beta-V2O5 (P21/m): calculated and measured properties

Highest zone-center phonon (calculated without LO-TO splitting)
- calculated, rVV10: 1045 cm⁻¹
- calculated, PBE+D3(BJ): 1068 cm⁻¹
- calculated, PET-OMAD-S+D3(BJ) (machine-learned potential): 1078 cm⁻¹
- calculated, PET-MAD-S 1.6+D3(BJ) (machine-learned potential): 1057 cm⁻¹
- calculated, r2SCAN+D3(BJ): 1103 cm⁻¹
- calculated, r2SCAN+rVV10: 1100 cm⁻¹
- calculated, DFT-r2SCAN: 1103 cm⁻¹
- calculated, HSE06+D3(BJ): 1160 cm⁻¹
- lab: 1017 cm⁻¹ (powder, Raman spectroscopy)